DFT results

BaPrMn2O5 [P4/mmm, no. 123] | r2SCAN+U | volume 13.7 Å³ per atom
double perovskite Ba2LuNbO6 | DFT (r2SCAN) | volume 14.7 Å³ per atom
olivine lithium tetrabromozincate | DFT (r2SCAN) | volume 24.8 Å³ per atom; vs observed: volume 24.79 Å³/atom (diffraction)
PbFCl-type NdSeF | DFT (r2SCAN) | volume 19.5 Å³ per atom
AgB2S4O16 [P-1, no. 2] | DFT (r2SCAN) | volume 13.0 Å³ per atom
Cu2Ti3O8 [C2/m, no. 12] | DFT (r2SCAN) | volume 10.8 Å³ per atom
Ba2MgAsP [Cmc21, no. 36] | r2SCAN+rVV10 | volume 31.3 Å³ per atom
Cu2Mg7O9 [P-1, no. 2] | DFT (r2SCAN) | volume 9.4 Å³ per atom